Computed values

At the DFT (LDA) level, CdCl2-type NiCl2 (R-3m) shows an atomic volume of 18.0 Å3/atom. Experimentally, it has a volume of 20.31 Å³/atom (diffraction).
At the DFT (r2SCAN) level, Sc2InAl3Mg3O12 (Cm) (+1% biaxial strain in the (001) plane) shows a computed minimum direct energy gap of 4.352 eV.
At the DFT-PBE level, ordered Sn₀.₂₅Ge₀.₅Si₀.₂₅O₂ (Pmmm, #47) (-1% strain applied along the [010] axis) shows a computed minimum direct energy gap of 1.244 eV.
According to DFT (r2SCAN), FeSnN₂ (P3m1, #156) (remark: doubtful: it includes the strain energy of another functional's geometry) has a ΔEf of 0.41 eV/atom.
According to DFT-PBEsol, Na₂NiO₂ (Immm, #71) (remark: without LO-TO splitting) has a maximum zone-center phonon frequency (no LO-TO splitting) of 596 1/cm.
According to PBE0@PBE, Ga4Al4P7As (P3m1) (+0.5% uniaxial strain along [0001]) has a computed minimum direct energy gap of 2.769 eV.
At the DFT (r2SCAN) level, ZrTiN2 (Cmmm) (+1% biaxial strain in the (010) plane) shows a cell parameter a of 8.966 Å, a length of lattice vector b of 12.44 Å, a cell length c of 3.159 Å, a ρ of 6.300 g cm⁻³, a mean nearest-neighbor separation of 2.173 Å and a shortest Ti–neighbor distance in the first coordination shell of 2.120 Å.
At the rev-vdW-DF2 level, boron nitride (P-6m2, #187) shows a bulk elastic modulus of 140 GPa. Experimentally, BN (cubic, F-43m) has a bulk modulus of 369 GPa.